Y2Ni2Ga (Immm)
functional: PBEsol+DMFT
largest long-lived d-shell local moment in the paramagnetic state: 0.052 Bohr magnetons
highest instantaneous on-site magnetic moment of the d electrons: 1.008 Bohr magnetons
effective mass enhancement: 1.147

ScInSe2 (R-3m)
functional: r²SCAN+SOC
volume: 25.5 Å3/atom

Ca$_{4}$NBiTe (Cmcm, orthorhombic)
functional: PET-OMAD-S (machine-learned potential)
bulk elastic modulus: 45 GPa

PbGeTe$_{4}$ (I422, tetragonal)
functional: r²SCAN
volume: 31.3 Å3/atom

K$_{2}$GeBr$_{4}$ (C2/m, monoclinic)
functional: HSE
calculated minimum direct band gap: 3.395 eV

ScGaN$_{2}$ (R$\bar{3}$m, rhombohedral), at 5 GPa
functional: HSE
calculated E$_{g}$: 2.61 eV

Ra$_{2}$YSbO$_{6}$ (Immm, orthorhombic), on the lattice of Ra2YBiO6
functional: DFT-LDA
calculated minimum direct band gap: 3.003 eV

Mg$_{2}$Sc$_{2}$Ni (Fmmm, orthorhombic)
functional: HSE
density of states within about 0.4 eV of the Fermi energy: 0.433 states/eV per atom

Heusler NbNi2Ga (Fm-3m)
functional: WC
density of states within about 0.2 eV of the Fermi energy: 0.613 states/eV per atom
mean carrier speed at the Fermi energy: 3.216 10⁵ m/s

Ti$_{3}$S$_{2}$Se$_{3}$Te (P3m1, trigonal)
functional: rVV10
remark: without LO-TO splitting
highest Γ-point phonon frequency: 332 1/cm

Na2YAgI6 (R3)
functional: GGA-PBEsol
average high-frequency dielectric constant: 4.095
directionally averaged long-wavelength refractive index: 2.023
optical anisotropy Δn (n$_{e}$ − n$_{o}$): -0.134

Sb$_{8}$Te$_{11}$S (Pm, monoclinic)
functional: PET-OMat-S+D3(BJ) (machine-learned potential)
arithmetic mean of the Voigt and Reuss shear moduli: 10.13 GPa
Young's modulus (Voigt–Reuss–Hill average): 27.02 GPa
frequency of the highest optical mode at Γ in the computed cell: 249.1 1/cm
enthalpy of mixing ΔH$_{mix}$ from the Pnma end members Sb$_{2}$S$_{3}$ and Sb$_{2}$Te$_{3}$: 8.039 meV per atom
ν (Hill average): 0.334

Cs$_{5}$AgCl$_{4}$ (I4/mmm, tetragonal), -1.6% uniaxial strain along [001]
functional: r²SCAN
volume: 44.3 Å3/atom

Al$_{4}$As$_{3}$Sb (Pmm2, orthorhombic)
functional: GFN1-xTB (tight binding)
volume: 22.5 Å3/atom

FrKI$_{2}$ (R$\bar{3}$m, rhombohedral), +3% biaxial strain in the (0001) plane
functional: GGA-PBEsol
volume: 51.5 Å3/atom

Rb4MgP2 (R-3m)
functional: MACE-MPA-0 (machine-learned potential)
volume: 42.4 Å3/atom

BaRuIrAs$_{2}$ (I$\bar{4}$m2, tetragonal)
functional: PET-OMAD-S (machine-learned potential)
elastic stiffness constant C$_{44}$: 29.60 GPa
ν (Hill average): 0.287
longitudinal wave velocity of the polycrystalline aggregate: 3.877 km/s
isotropic aggregate V$_{S}$: 2.119 km/s
θ$_{D}$ from elastic constants: 255.0 K

TiCo2Si (Fm-3m)
functional: MACE-MPA-0 (machine-learned potential)
minimum optical phonon frequency ω$_{min}$ at the Γ point (imaginary modes negative): 197.3 1/cm

ScSb$_{2}$SeS$_{3}$Br (Cm, monoclinic)
functional: GGA-PBEsol
bulk elastic modulus: 31 GPa

ZrNbMoPd (F-43m)
functional: TM
volume: 17.3 Å3/atom

chalcopyrite CdSnP2 (I-42d), +4.5% shear strain between [001] and [100]
functional: GGA-PBEsol
calculated E$_{g}$: 0.22 eV
measured: unstrained CdSnP2 (I-42d): band gap = 1.17 eV

BaCaIrAgN (Imma, orthorhombic)
functional: rev-vdW-DF2
remark: doubtful: it includes the strain energy of another functional's geometry
formation enthalpy: -0.55 eV/atom

Ba$_{2}$H$_{3}$Cl (P$\bar{3}$m1, trigonal)
functional: SevenNet-0 (machine-learned potential)
bulk elastic modulus: 43 GPa

wurtzite InN (P6$_{3}$mc, hexagonal), -1.6% uniaxial strain along [11-20]
functional: AM05
remark: doubtful: the result may have an error that comes from the set-up or the analysis
minimum optical phonon frequency ω$_{min}$ at the Γ point (imaginary modes negative): 81.45 1/cm

Ba$_{4}$Hf$_{3}$TiO$_{12}$ (Amm2, orthorhombic)
functional: AM05
conduction-band effective mass: 2.42 m_0

In$_{6}$SbAs$_{5}$ (Cm, monoclinic)
functional: r²SCAN+SOC
remark: doubtful: it includes the strain energy of another functional's geometry
formation enthalpy: -0.22 eV/atom

MgIr$_{3}$ (Imm2, orthorhombic)
functional: HSE
bulk elastic modulus: 282 GPa

Co$_{3}$Ga$_{2}$Al (P4/mmm, tetragonal)
functional: optB88-vdW
remark: without LO-TO splitting
highest Γ-point phonon frequency: 353 1/cm

HgGa$_{4}$P$_{4}$Se (R3m, rhombohedral), +0.75% biaxial strain in the (0001) plane
functional: r²SCAN
minimum optical phonon frequency ω$_{min}$ at the Γ point (imaginary modes negative): 24.04 1/cm

wurtzite GaN, +2% biaxial strain in the (11-20) plane
functional: GFN1-xTB (tight binding)
E$_{strained}$ − E$_{unstrained}$: 6.267 meV per atom
half-trace of the in-plane stress tensor (compression negative): 3.767 GPa

Sn$_{2}$BiSbS$_{5}$ (R3m, rhombohedral)
functional: vdW-DF-cx
calculated E$_{g}$: 0.00 eV

BaSrI$_{2}$Cl$_{2}$ (R3m, rhombohedral)
functional: r²SCAN
static k value: 10.7